Simulation summary

The neutral Al vacancy (V(Al)) (site 2 of 3) in D023 ZrAl₃ (I4/mmm) (40-atom supercell, Al-rich conditions) was studied in DFT (PBEsol), where its defect formation energy equals 2.5 eV.

Within SevenNet-0 (machine-learned potential), MgCd3Se2Te2 (P3m1) is found to have a lowest optical-branch frequency at the BZ center (negative for an imaginary mode) of 24.35 1/cm.

Within DFT (PBEsol), the neutral O vacancy (V(O)) (4-fold site) in indium scandium oxide (InScO₃) (P6₃/mmc) (30-atom simulation cell) is found to have an avg. 1NN radial relaxation around the defect (+ outward, − inward) of 0.007 angstrom and a max. displacement of host atoms of 0.163 angstrom.

cobalt nickel silicide (CoNi₃Si₄) (R3) was studied in DFT (PBE), where its lattice parameter along the a axis equals 6.361 angstrom and its cell length c equals 7.728 angstrom.

Within DFT (LDA), a (100) slab of manganese phosphide (MnP) (Pnma) (film thickness 10.3 Å) is found to have a work function of 4.9 eV.

A (0001) slab of praseodymium oxide (Pr₂O₃) (P-3m1) (film thickness 5.9 Å) was studied in DFT (PBE), where its theoretical energy band gap equals 0.0 eV. Experimentally, bulk Pr2O3 (P-3m1) has a band gap of 3.9 eV (single crystal, optical absorption edge).

The neutral Co vacancy (V(Co)) in intermetallic ScTiCo₄ (F-43m) (24-atom simulation cell) was studied in DFT (PBEsol), where its DOS within ~0.4 eV of EF equals 1.303 states/eV per atom, its spin polarisation near the Fermi level equals -32.23 %, its total magnetization of the cell equals 9.882 μB and its highest spin magnetic moment among all atomic sites equals 0.961 μB.

A (11-20) slab of ordered Cd₀.₅Zn₀.₅S₀.₅Se₀.₅ (P3m1) (film thickness 6.1 Å) was studied in PET-OMat-S (machine-learned potential), where its surface energy σ equals 0.3 J m-2.

Within DFT (PBE), the (010) surface of VPtNi (Imm2) (9.1 Å film) is found to have a DOS within ~0.2 eV of EF of 1.345 states/eV per atom.

Within CHGNet 0.3.0+D3(BJ) (machine-learned potential), a sheet of 3R-MoS2 (R3m) (4 layers) is found to have a cleaving energy of 0.5 J m-2.

Within revPBE+D3(BJ), an isolated sheet of indium selenide (InSe) (R3m) (number of layers: 3) is found to have an E_vac − E_VBM of 5.4 eV.

Within PBE0@PBE, a (100) slab of Ge1 Si5 (Imm2) (hydrogen-terminated film, 7.8 Å thick) is found to have an electron affinity χ of 2.9 eV.